{"formula": "TlF", "sg": "Pmmn", "xc": "DFT (r2SCAN)", "remark": "doubtful: it relaxed to a cell whose proportions differ from the given one's by over 8%", "volume [Å³ per atom]": 23.1, "expt.": "TlF (Pma2): volume = 20.52 Å³/atom (diffraction)"}
{"formula": "HfNb2P", "sg": "Cmcm", "case": "(010) surface, 14.7 Å film", "xc": "r²SCAN+SOC", "remark": "doubtful: it includes the strain energy of another functional's geometry", "surface energy [J/m²]": 2.42}
{"formula": "Al4Co3Cu", "sg": "P2/m, No. 10", "case": "substitutional platinum on the copper site, substitution level 1/4", "xc": "WC", "density of states within about 0.4 eV of the Fermi level [states/eV per atom]": 0.574}
{"formula": "CoNiSn4", "sg": "R-3m, No. 166", "xc": "PET-OMat-S (machine-learned potential)", "shear modulus (Hill average) [GPa]": 31.93, "Young's modulus (Hill average) [GPa]": 85.02, "elastic constant C11 [GPa]": 122.8, "elastic constant C12 [GPa]": 60.17, "elastic constant C13 [GPa]": 67.51, "elastic constant C33 [GPa]": 119.3}
{"formula": "Mg4SeTe3", "sg": "R3m", "case": "Br substituting for Se, 1 in 4", "xc": "hybrid DFT (HSE06)", "remark": "doubtful: it includes the strain energy of another functional's geometry", "substitution energy [eV]": 1.75}
{"formula": "O4WZn", "sg": "P21/c, No. 14", "case": "(0 1 0)-oriented surface, 7.0 Å thick film", "xc": "DFT (PBEsol)", "electron affinity [eV]": 5.28}
{"formula": "Al3Ge2Sc2", "sg": "C2/m, No. 12", "case": "(1 0 0)-oriented surface, 14.4 Å thick film", "xc": "HISS", "density of states within about 0.2 eV of the Fermi level [states/eV per atom]": 0.293}
{"formula": "Al2As5Ga5Sb2", "sg": "Cm, No. 8", "case": "neutral antimony vacancy defect (next to 3 Al and 1 Ga), vs. pure elements, 42 atoms/cell", "xc": "DFT (PBEsol)", "remark": "doubtful", "defect formation energy [eV]": 2.28}
{"formula": "WO2F2", "case": "Nb substituting for W in a sheet, 25% Nb", "xc": "DFT (r2SCAN)", "net spin moment of the cell [μB]": 1, "largest spin moment on one atom [μB]": 0.480}
{"formula": "Cu4ScY5", "sg": "P4/mmm, No. 123", "case": "neutral copper vacancy defect (site 1 of 2), vs. pure elements, 40 atoms/cell", "xc": "BEEF-vdW", "remark": "doubtful: it includes the strain energy of another functional's geometry", "defect formation energy [eV]": 1.32}
{"formula": "CNSe2Y4", "sg": "P2/m, No. 10", "case": "substitutional boron on the nitrogen site, substitution level 1/4", "xc": "r²SCAN+SOC", "remark": "doubtful: it includes the strain energy of another functional's geometry", "substitution energy [eV]": 2.92}
{"formula": "Cr2MgO4", "sg": "I41/amd, No. 141", "xc": "revTPSS", "largest spin moment on one atom [μB]": 2.745, "expt.": "ordered moment = 1.94 μB (for Cr, neutron diffraction)"}